CrS<sub>3</sub> (space group No. 40) | PBE+D3(BJ) | average volume per atom 22.9 Å^3/atom
Ga<sub>5</sub>N<sub>2</sub>Sb<sub>2</sub>As (space group No. 5) | DFT-PBEsol | average volume per atom 19.0 Å^3/atom
FeSe (space group P4/nmm) | rev-vdW-DF2 (remark: doubtful) | average volume per atom 18.2 Å^3/atom; vs experiment: volume = 19.68 Å³/atom (293 K, diffraction)
ordered Zr<sub>0.5</sub>Ti<sub>0.5</sub>O<sub>2</sub> (space group No. 65), +2% (001) biaxial strain | rigid-ion Morse (force field) | average volume per atom 11.9 Å^3/atom